DFT results

tetragonal indium scandium aluminum nitride InScAl2N4 (space group No. 119) was studied in r2SCAN, where its heat of formation equals -1.1 eV atom⁻¹.
Within PBEsol, tetragonal Mn-Pd-Au compound MnPd9Au2 (space group No. 123) is found to have a heat of formation of -0.1 eV atom⁻¹.
orthorhombic BrI (space group No. 63) (optimized starting from the Cmc2_1 phase) was studied in PET-OMAD-S (machine-learned potential) (remark: doubtful: it includes the strain energy of another functional's geometry), where its heat of formation equals -0.2 eV atom⁻¹. In experiments on BrI (Cmc21), the formation enthalpy is -10.3 kJ/mol (298 K).
hexagonal Sr-La-Zn-Ag compound SrLa2Zn3Ag3 (space group No. 189) was studied in PBEsol, where its heat of formation equals -0.3 eV atom⁻¹.
trigonal Ba2Cl3Br (space group No. 164) was studied in HSE06, where its heat of formation equals -2.6 eV atom⁻¹.
rhombohedral HgAl4Sb4Te (space group No. 160) was studied in SCAN+rVV10 (remark: doubtful: it includes the strain energy of another functional's geometry), where its heat of formation equals -0.2 eV atom⁻¹.
cubic Ru-Ni-Pt-Al compound RuNiPtAl (space group No. 216) was studied in SOGGA, where its heat of formation equals -0.2 eV atom⁻¹.
Within r2SCAN-L, rhombohedral manganese iron molybdenum oxide Mn2FeMoO6 (space group No. 146) (remark: doubtful: it includes the strain energy of another functional's geometry) is found to have a heat of formation of -1.8 eV atom⁻¹.
monoclinic magnesium vanadium oxide Mg2V3O8 (space group No. 12) was studied in vdW-DF2 (remark: doubtful: it includes the strain energy of another functional's geometry), where its heat of formation equals -2.8 eV atom⁻¹.
Within SOGGA, kesterite Cu2ZnSnSe4 is found to have a heat of formation of -0.3 eV atom⁻¹. In experiments on Cu2ZnSnSe4 (I-4), the formation enthalpy is -392 kJ/mol (calorimetry of direct synthesis from the elements).
Within SevenNet-0 (machine-learned potential), CoMn7 (space group Fm-3m) (remark: not the ground state) is found to have a heat of formation of 0.0 eV atom⁻¹.
Within PBEsol, tetragonal Ti-V-Ga compound Ti4VGa3 (space group No. 139) is found to have a heat of formation of -0.4 eV atom⁻¹.